Crystal  Space group  Case  Method  Remark  Result  expt.
β-InSe  P6_3/mmc, no. 194  +1.6% biaxial strain in the (0001) plane, other dimensions held  HSE06@PBE  -  calculated lowest direct bandgap 0.725 eV  unstrained InSe (P63/mmc): band gap = 1.34 eV (single crystal, 17 K, optical absorption edge)
orthorhombic BaGe  Cmcm, no. 63  -1% uniaxial strain along [001]  DFT (PBE)  doubtful  avg. Fermi velocity v_F 2.936 10⁵ m/s  -
rhombohedral PbMgS2  R-3m, no. 166  -  PET-MAD-S 1.6 (machine-learned potential)  -  shear modulus (VRH average) 37.24 GPa; Hill-averaged Young's modulus 93.49 GPa; elastic constant C11 105.6 GPa; elastic constant C12 38.98 GPa; elastic constant C13 41.88 GPa; elastic constant C33 117.6 GPa  -
monoclinic CdZn3O4  Cm, no. 8  +2% uniaxial strain along [100], other dimensions held  DFT (PBE)  -  calculated band gap E_g 0.28 eV  CdZn3O4 (alloy, P63mc): band gap = 2.46 eV (film, near-band-edge luminescence)
rhombohedral CdZnSn2O6  R3, no. 146  -  MACE-MPA-0 (machine-learned potential)  without LO-TO splitting  top zone-centre optical mode 585 cm⁻¹  -
W3S4Se2  -  sheet  DFT (PBEsol)  -  lattice constant a 3.187 Å; unit-cell edge length b 16.54 Å; avg. NN distance r_NN 2.425 Å; geometric thickness (center to center of the outermost atoms) 3.303 Å; smallest first-neighbour distance of sulfur 2.390 Å; d_max from S to its first coordination shell 2.408 Å  -
10H-SiC  P3m1, no. 156  +2% uniaxial strain along [0001], other dimensions held  GLLB-SC  -  calculated band gap E_g 3.25 eV  unstrained SiC (3C): band gap = 2.3 eV (indirect; same value listed for 0 K and room temperature)
rhombohedral ScBN2  R-3m, no. 166  -  DFT (PBE)  -  lowest zone-centre optic mode frequency (negative when imaginary) -764.5 cm⁻¹  -
NbSe2F  P212121  -  SevenNet-l3i5 (machine-learned potential)  -  Debye temperature from elastic constants 133.4 K  -
monoclinic CoPt2NiSi4  Pm, no. 6  at 1.5 GPa  MS2  -  electronic DOS in a window of about ±0.2 eV centered on the Fermi energy 0.285 states/eV per atom  -
Hf2AgCd  P4mm  +3% biaxial strain in the (001) plane  DFT (PBE)  -  out-of-plane strain normal to (001) -4.069 %  -
MnCdCl4  -  sheet, on the lattice of MgCdCl4  vdW-DF  -  magnetic moment per atom 0.83 Bohr magnetons per atom  -
cubic CrSe2  Fd-3m, no. 227  -  r2SCAN+rVV10  -  formation enthalpy -0.62 eV per atom  -
monoclinic SnSiO4  C2, no. 5  +1.6% uniaxial strain along [010]  SevenNet-0 (machine-learned potential)  -  energy difference ΔE with respect to the unstrained lattice 0.502 meV/atom; tension-positive uniaxial stress 0.517 GPa  -
trigonal Co3ZnSi5  P3m1, no. 156  +1.2% biaxial strain in the (0001) plane  DFT (PBE)  -  lattice constant a 3.833 Å; lattice parameter c 9.459 Å; mass per unit volume 5.279 g/cm³; avg. NN distance r_NN 2.315 Å; smallest first-neighbour distance of zinc 2.398 Å; d_max from Zn to its first coordination shell 2.806 Å  -
trigonal Mg3MnZn2O6  P3m1, no. 156  -  MACE-MPA-0 (machine-learned potential)  not the ground state  elastic constant C44 36.90 GPa  -
ZrS2  -  sheet, -0.75% biaxial strain in its plane  DFT (r2SCAN)  -  ionization potential 6.75 eV  -
rhombohedral Al2PAs  R3m, no. 160  -  PBE+D3(BJ)  -  volume per atom 21.5 A^3/atom  -
rhombohedral Y3Au4  R-3, no. 148  on the lattice of Y3Pd4  DFT (r2SCAN)  -  electronic DOS in a window of about ±0.4 eV centered on the Fermi energy 0.543 states/eV per atom  -
monoclinic Pb2SSe  C2/m, no. 12  -  PET-MAD-S 1.6 (machine-learned potential)  -  lowest zone-centre optic mode frequency (negative when imaginary) 35.41 cm⁻¹  -
AgInCr4Se8  F-43m  -0.75% biaxial strain in the (111) plane  DFT (PBEsol)  -  lattice constant a 10.61 Å; mass per unit volume 5.906 g/cm³; avg. NN distance r_NN 2.505 Å; smallest first-neighbour distance of silver 2.548 Å; d_max from Ag to its first coordination shell 2.549 Å; out-of-plane strain normal to (111) 0.700 %  -
tetragonal LaYAl2O6  I-42m, no. 121  -1.6% uniaxial strain along [100]  PET-OMat-S (machine-learned potential)  -  energy difference ΔE with respect to the unstrained lattice 2.448 meV/atom; tension-positive uniaxial stress -4.659 GPa  -
monoclinic ZrSnS4  Pc, no. 7  -  DFT (r2SCAN)  -  effective mass of electrons 0.64 m_e  -
low cristobalite (SiO2)  -  -0.5% uniaxial strain along [001]  Tersoff (force field)  -  energy difference ΔE with respect to the unstrained lattice 0.056 meV/atom; tension-positive uniaxial stress -0.233 GPa  -
beta-LiGaO2  -  -  SevenNet-0 (machine-learned potential)  -  volume per atom 11.2 A^3/atom  volume = 10.75 Å³/atom (diffraction)
trigonal GaAl2N3  P3m1, no. 156  +1% biaxial strain in the (11-20) plane  DFT (PBEsol)  -  out-of-plane strain normal to (11-20) -0.498 %  -
Ba2AlTaO6  P4/mmm  -  DFT (PBEsol)  -  mass per unit volume 7.561 g/cm³; avg. NN distance r_NN 2.127 Å; lattice constant a 3.992 Å; lattice parameter c 7.973 Å; mean distance d_avg of the 5 nearest atoms from the Al site 2.000 Å  -
tetragonal Na4AuTl3  P-4m2, no. 115  -  DFT (PBE)  -  volume per atom 26.0 A^3/atom  -
orthorhombic V2GeO4F2  Pnma, no. 62  +2% biaxial strain in the (100) plane  PET-OMat-S (machine-learned potential)  -  volume per atom 12.4 A^3/atom  unstrained V2GeO4F2 (Pnma): volume = 11.33 Å³/atom (diffraction)
Mg2VO4  Fd-3m  spins alternating (001) planes  revPBE  -  largest local magnetic moment (spin contribution) 0.907 μB  -
α-Zr  P63/mmc  at 2 GPa  DFT (LDA)  -  calculated band gap E_g 0.00 eV  Zr (hexagonal, P63/mmc) at ambient pressure: band gap = 0 eV (a metal, no gap)
trigonal Sn4GeSiO8  P3m1, no. 156  -  HSE06@PBE  -  calculated band gap E_g 2.14 eV  -